Crystal, Symmetry, System, Functional, Remark, Result, experiment
monoclinic IClF6, Cm, -, rev-vdW-DF2, -, theoretical bandgap 1.3 eV, -
cubic In (indium), Im-3m, -, PET-MAD-S 1.6 (machine-learned potential), -, V/N 26 Å³ per atom, In (I4/mmm): volume = 26.14 Å³/atom (diffraction)
monoclinic SnGe2O6, C2/c, "(001) facet, 10.6-Å-thick slab", HSE06, -, theoretical E_g (direct) 2.875 eV, -
HfTa2Mo2C5, C2/m, "neutral C interstitial, 30-atom cell", r2SCAN+SOC, -, density of states within about 0.4 eV of the Fermi energy 0.340 states/eV per atom, -
orthorhombic TiNbO4, Cmmm, "(010) facet, 10.2-Å-thick slab", vdW-DF-C09, -, density of states within about 0.2 eV of the Fermi energy 0.575 states/eV per atom, -
orthorhombic SnGe5, Imm2, -, r2SCAN, doubtful: it includes the strain energy of another functional's geometry, formation energy per atom 0.0 eV atom⁻¹, -
rhombohedral GeSb2Te4 (GST124), R3m, "neutral Sb vacancy defect (site 2 of 2), 28-atom supercell", rev-vdW-DF2, -, mean radial displacement of the defect's first coordination shell (positive outward) -0.055 Å; maximum host-atom displacement 0.402 Å, -
monoclinic BaNi2As2, C2/m, "(001) facet, 3.9-Å-thick slab", optB88-vdW, -, surface energy σ 0.8 J m⁻², -
Cr5NbC6, Pmmm, -, LDA, doubtful, magnetic moment 0.3 μB/atom, -
tetragonal NbN (niobium nitride), I41md, "neutral interstitial H, supercell size: 36 atoms, chemical potential limit: N-rich", r2SCAN, doubtful: it includes the strain energy of another functional's geometry, formation enthalpy 1.4 eV, -
CaAl2Si2, P-3m1, "(11-20) surface, 4.2 Å film", PBEsol+D3, -, ionisation energy 4.4 eV, -
tetragonal ordered Zr0.5Ti0.5O2, I-4m2, "Pd incorporated on the Ti sublattice, dopant: Pd, 20%", B3LYP, -, theoretical largest spacing between adjacent energy levels near the Fermi level 3.110 eV; theoretical occupied-unoccupied gap 3.110 eV, "undoped Zr0.5Ti0.5O2 (alloy, Pbcn): band gap = 3.65 eV (diffuse reflectance at room temperature)"